crystal, symmetry, system, measured, functional, remark, result
delta′-NbN, P6_3/mmc, (0001) plane strained biaxially by +0.8%, -, GGA-PBEsol, -, strain normal to the (0001) plane -0.434 %
SnSi4C5, I-4m2, (001) plane strained biaxially by -1.5%, -, MACE-MPA-0 (machine-learned potential), -, "energy relative to the unstrained cell 4.903 meV/atom; mean in-plane stress, positive in tension -4.614 GPa"
Fe2Co3Pd3, P4mm, -, -, PET-OMat-S (machine-learned potential), -, volume 12.9 Å³/atom
InB3P2Sb2, R3m, -, -, r2SCAN meta-GGA, -, volume 18.2 Å³/atom
Mo2SeTe3, P3m1, (0001) plane strained biaxially by +0.75%, -, PBE+D3(BJ), -, lattice constant a 3.466 Å; lattice constant c 13.40 Å; density 7.789 g/cm³; mean distance to the nearest neighbour 2.662 Å; shortest distance from Se to its first shell of neighbours 2.559 Å; longest distance from Se to its first shell of neighbours 2.559 Å
AsMn2SbO6, R3m, (0001) plane strained biaxially by +1.5%, -, GGA-PBE, -, lattice constant a 5.675 Å; lattice constant c 14.46 Å; density 4.972 g/cm³; mean distance to the nearest neighbour 1.936 Å; shortest distance from As to its first shell of neighbours 1.870 Å; longest distance from As to its first shell of neighbours 1.870 Å
ZnCdTe2, P-4m2, -, -, PBE+D2, -, calculated band gap 0.91 eV
LaAgO2, R-3m, "ε_[0001] = +1%, uniaxial", -, GGA-PBEsol, -, "energy relative to the unstrained cell 0.846 meV/atom; uniaxial stress, positive in tension 1.486 GPa"
CuInSe2, P-4m2, "(001) plane strained biaxially by +2%, remaining dimensions unchanged", unstrained CuInSe2 (I-42d): highest zone-centre phonon = 212 cm⁻¹ (unpolarised far-infrared reflectivity), r2SCAN meta-GGA, without LO-TO splitting, highest zone-center phonon frequency 195 cm-1
In2Ga3Al3N8, Pm, +2.25% shear strain between [001] and [010], -, GGA-PBE, -, calculated band gap 0.99 eV
Li3Al2NiO6, C2/m, -, -, GGA-PBEsol, -, net magnetic moment 0.08 μB/atom
HfSnS4, P-3m1, -, -, PBE+D3(BJ), -, hole mass (harmonic mean over directions) 0.713 m_e
Sc2O3, R-3c, at 4 GPa, Sc2O3 (Ia-3) at ambient pressure: volume = 11.96 Å³/atom (diffraction), PET-MAD-S 1.6 (machine-learned potential), -, volume 11.4 Å³/atom
ZnCdSn2O6, Cm, -, -, GGA-PBE, -, calculated band gap 1.05 eV
Ti3Ir3GeSi2, P-62m, -, -, SCAN, -, density of states within about 0.2 eV of the Fermi level 0.561 states/eV per atom
Eu10RuAu3, P6_3/mmc, -, -, PBE+U, -, largest spin moment on one atom 6.850 μB
InGa3Al2Sb6, Cm, "ε_[010] = -0.8%, uniaxial", -, GGA-PBEsol, -, "energy relative to the unstrained cell 0.478 meV/atom; uniaxial stress, positive in tension -0.609 GPa"
GaAlP2, P-4m2, -, -, GFN1-xTB (tight binding), -, volume 21.9 Å³/atom
Cs4SnPbCl12, P4/mmm, -, -, HSEsol, -, calculated smallest direct gap 2.783 eV
Al4P2AsSb, Pmm2, -, -, GFN1-xTB (tight binding), without LO-TO splitting, highest zone-center phonon frequency 409 cm-1
Pb2SbVO6, Amm2, (100) plane strained biaxially by +1.5%, -, GGA-PBE, -, volume 19.9 Å³/atom
GaAl5P2Sb4, Cm, -, -, GGA-PBEsol, -, shortest distance from Al to its first shell of neighbours 2.443 Å; longest distance from Al to its first shell of neighbours 2.678 Å
B2NP, Pmm2, at 1.5 GPa, -, GW (G0W0@PBEsol), -, calculated smallest direct gap 2.158 eV
CaAl2SnO6, R32, at 5 GPa, -, r2SCAN meta-GGA, -, volume 9.7 Å³/atom
InGaTe2, P-6m2, -, -, GW (G0W0@PBE), "doubtful: the step to a band edge, which was taken from another method's bands, may not hold here", calculated band gap 0.78 eV
YScIn2N4, Pm, +1.5% biaxial strain in the (001) plane, -, r2SCAN meta-GGA, -, longest distance from In to its first shell of neighbours 2.418 Å; strain normal to the (001) plane -0.782 %
Zn4SSeTe2, P3m1, -, -, GGA-PBEsol, -, calculated band gap 0.45 eV
InGaO3, R3c, +1.6% biaxial strain in the (0001) plane, -, GGA-PBEsol, -, lattice constant a 5.346 Å; lattice constant c 13.61 Å; density 6.878 g/cm³; mean distance to the nearest neighbour 1.993 Å; shortest distance from In to its first shell of neighbours 2.132 Å; longest distance from In to its first shell of neighbours 2.262 Å
Ti2PtAg, P4/mmm, -, -, SCAN, -, density of states within about 0.2 eV of the Fermi level 1.196 states/eV per atom
LiAgS2, Pnnm, +1.5% uniaxial strain along [001], -, r2SCAN meta-GGA, -, calculated band gap 0.46 eV
SrPbTi2O6, Pmm2, -, Pb0.5Sr0.5TiO3 (alloy): optical gap = 3.55 eV (film), PBE0, -, calculated band gap 4.08 eV
Zr2HfCN2, P3m1, -, -, GGA-PBE, -, density of states within about 0.2 eV of the Fermi level 0.284 states/eV per atom